Calculated properties

We ran GGA-PBE on the (10-10) surface of wurtzite CuCl (P63mc) (16.6 Å film) and found that its E_surf is -0.13 J/m^2.

When V_Hf[0] in rutile HfO₂ (in the hafnium-rich limit, using a cell of 24 atoms) is calculated with LAK (remark: doubtful: it includes the strain energy of another functional's geometry), the E_form is 18.59 eV.

We ran EAM (force field) on the (010) surface of W3Mo (P21/m) (4.4 Å film) and found that its E_surf is 2.45 J/m^2.

We ran PBE0@PBE on trigonal ZrCdCSe (P3m1) and found that its calculated band gap E_g is 2.29 eV.

We ran GGA-PBE on a (100) slab of orthorhombic intermetallic CoAl (Pmmn) (film thickness 5.4 Å) and found that its E_vac − E_F is 4.32 eV.

When V_Ba[0] in tetragonal CdBaPF (P4/nmm) (calculated in a cell of 32 atoms) is calculated with GGA-PBEsol, the mean radial shift ⟨Δr⟩ of the defect's first neighbours (negative if inward) is 0.265 Å and the maximum host-atom displacement Δr_max is 0.266 Å.

We ran GGA-PBEsol on Mg_Cu (site 1 of 2) in tetragonal copper indium gallium selenide (Cu₂InGaSe₄) (I4̄) (1 out of 8) and found that its length of lattice vector a is 5.721 Å, its c is 11.45 Å, its mean dopant-site bond length (CN = 4) is 2.573 Å and its ΔV/V (per-atom volumes) is 2.611 %.

When rhombohedral intermetallic ScRu (R3̄m) is calculated with PET-MAD-S 1.6 (machine-learned potential), the average volume per atom is 16.3 Å3/atom. As measured, ScRu (Pm-3m) has a volume of 16.43 Å³/atom (diffraction).